Al2HfTi2O9 (R-3c) by r²SCAN → ΔE_f -3.38 eV/atom
YAg3OBr4 (P4/nmm) by r²SCAN → ΔE_f -1.36 eV/atom
Sn2ThN (P4/nmm, no. 129) by r2SCAN+rVV10 → ΔE_f -0.85 eV/atom
TaUC2 (R-3m, no. 166) by r²SCAN → ΔE_f -0.60 eV/atom
AlZnCuAgS4 (I-4, no. 82) by r2SCAN+rVV10 → ΔE_f -0.71 eV/atom
Lu2Sc2SiBiTe2 (Cmmm, no. 65) by r²SCAN → ΔE_f -1.08 eV/atom
MnMgGe3O8 (P6_3mc, no. 186) by r2SCAN+U → ΔE_f -2.09 eV/atom
MoB2S4 (P-6m2, no. 187) by r2SCAN+rVV10 → ΔE_f -0.68 eV/atom
Sn2GaZnCo8Mn4 (P4/mmm, no. 123) by r²SCAN → ΔE_f -0.10 eV/atom
ordered Sr0.5Ca0.5O2 (C2/m, no. 12) by r²SCAN → ΔE_f -2.08 eV/atom
ordered CsSn0.5Ge0.5Te2 (P2_1/c, no. 14) by r2SCAN+rVV10 → ΔE_f -0.69 eV/atom
TaSn3Zn4N8 (Cm, no. 8) by r²SCAN → ΔE_f -0.22 eV/atom
La2Co2Al (C2/c) by r²SCAN → ΔE_f -0.13 eV/atom
CuAu-ordered Ga0.5Al0.5N (P-4m2, no. 115) by r²SCAN → ΔE_f -1.12 eV/atom
Sc2SeS2 (Immm, no. 71) by r²SCAN → ΔE_f -2.11 eV/atom
Al2MgGe2 (P-3m1, no. 164) by r2SCAN+rVV10 → ΔE_f -0.13 eV/atom
ZnNiSi (P4/nmm, no. 129) by r²SCAN → ΔE_f -0.24 eV/atom
NOPF6 (Pa-3, no. 205) by r2SCAN+rVV10 → ΔE_f -2.13 eV/atom
LiSc2Ni2CuSn2 (R3m) by r²SCAN → ΔE_f -0.53 eV/atom
Sn2ZnCl6 (P1, no. 1) by r²SCAN → ΔE_f -1.18 eV/atom
SnIn2Se4 (P-3m1, no. 164) by r²SCAN → ΔE_f -0.57 eV/atom
CdMg2S3 (Cmc2_1, no. 36) by r²SCAN → ΔE_f -1.38 eV/atom
GaInCaO4 (Pnma, no. 62) by HSE → ΔE_f -2.14 eV/atom
Zr2Sn (I4/mcm) by r²SCAN → ΔE_f -0.50 eV/atom
WMg3O6 (Pc, no. 7) by r2SCAN+U → ΔE_f -2.72 eV/atom
Cd3Cs2Te4 (Pnma, no. 62) by r2SCAN+rVV10 → ΔE_f -0.86 eV/atom
V2O5 (P2_12_12_1, no. 19) by r2SCAN+U → ΔE_f -2.26 eV/atom; vs experiment: V2O5 (Pmmn): formation enthalpy -1550 kJ/mol (298 K, Kubaschewski thermochemical tables)
CrBaCsN3 (Cmce, no. 64) by r²SCAN → ΔE_f -0.67 eV/atom
TaTi2N3 (P6_3/mmc, no. 194) by r²SCAN → ΔE_f -1.73 eV/atom
paraguanajuatite (Bi2Se3) by r2SCAN+rVV10 → ΔE_f -0.44 eV/atom; vs experiment: formation enthalpy -33.9 kcal/mol (298 K, free-energy function of solid estimated, Knudsen effusion)
ScO (P6_3/mmc, no. 194) by r²SCAN → ΔE_f -3.13 eV/atom
Tc16Zr4MgSc3 (P3m1, no. 156) by r²SCAN → ΔE_f -0.30 eV/atom